Computed values

SSeSn (C2/m); HSE; calculated band-gap energy 1.43 eV [experiment: SSeSn (alloy, P-3m1): band gap = 1.59 eV (nanostructure, diffuse reflectance)]
mercury lithium telluride (HgLiTe) (Pnma), (100) slab, film thickness 11.8 Å; GGA-PBE (remark: doubtful: the cells may differ in a second way, such as a distortion that only some of them made, so their differences needn't come from the stated change); density of electronic states g(E) within roughly 0.2 eV on either side of the Fermi level 0.116 states/eV per atom
titanium palladium silicide (TiPdSi2) (Pmn21), (100) slab, film thickness 3.9 Å; r2SCAN+rVV10; density of electronic states g(E) within roughly 0.2 eV on either side of the Fermi level 0.626 states/eV per atom
TiO2 (titanium dioxide) (Pnma), (001) slab, film thickness 9.1 Å; DFT-LDA (remark: doubtful: it includes the strain energy of another functional's geometry); specific surface energy 1.06 J/m2 [experiment: TiO2 (rutile, P42/mnm): mean surface energy = 2.2 J/m² (anhydrous surface)]